Simulation summary

At the DFT (PBE) level, Al3 Cu3 Rh2 in P6̄m2 shows an a of 4.202 Å, a c-axis lattice parameter of 7.652 Å, a ρ of 6.776 g cm⁻³ and an average nearest-neighbor distance ⟨d_NN⟩ of 2.458 Å.
At the DFT (PBEsol) level, ordered Ga₀.₅Al₁.₅O₃ in R3̄ ((0001) in-plane biaxial strain of -2%) shows a static k value of 9.3.
According to DFT-LDA, Ruddlesden-Popper Sr₂MnO₄ (shear strain of +3.38% between the [100] and [001] directions) has a total magnetic moment per atom of 0.00 μ_B/atom.
At the SevenNet-0 (machine-learned potential) level, Li4 O5 Te1 in P1̄ shows a heat of formation of -1.78 eV atom⁻¹.
According to r2SCAN meta-GGA, Mo5 Ta3 in Pmmm ((010) in-plane biaxial strain of +3%) has an a of 3.304 Å, a unit cell dimension b of 4.369 Å, a c-axis lattice parameter of 9.404 Å, a ρ of 12.51 g cm⁻³, an average nearest-neighbor distance ⟨d_NN⟩ of 2.739 Å and a shortest Ta–neighbor distance in the first coordination shell of 2.739 Å.
According to SevenNet-0 (machine-learned potential), hcp silver in P6₃/mmc has a volume per atom of 18.1 Å3/atom. In experiments on it, the volume is 17.81 Å³/atom (diffraction).
At the DFT (PBE) level, a nanosheet of Nb1 Re1 S6 W1 (uniaxially strained in-plane by +1%, normal to a shortest lattice vector, remaining dimensions unchanged) shows an ionization energy of 5.71 eV.
According to GFN1-xTB (tight binding), Pt1 S4 W1 in P6̄m2 has a N(E) within ~0.2 eV of E_F of 0.650 states/eV per atom.
At the DFT (PBE) level, YNbSi2 in Pmn21 shows a ρ of 5.433 g cm⁻³, an average nearest-neighbor distance ⟨d_NN⟩ of 2.593 Å, an a of 3.768 Å, a unit cell dimension b of 7.231 Å, a c-axis lattice parameter of 5.338 Å and a mean Y-site bond distance (CN = 7) of 2.933 Å.
At the PW91 level, Bi1 In3 O6 in R3 shows a CBM effective mass of 0.93 mₑ.
At the DFT (PBE) level, GaAs (gallium arsenide) ((110) in-plane biaxial strain of -1%) (remark: doubtful: it includes the strain energy of another functional's geometry) shows a strain energy of 8.387 meV/atom.
At the DFT (PBE) level, Cu3 Ni3 Sn2 in R3̄m shows a heat of formation of -0.05 eV atom⁻¹.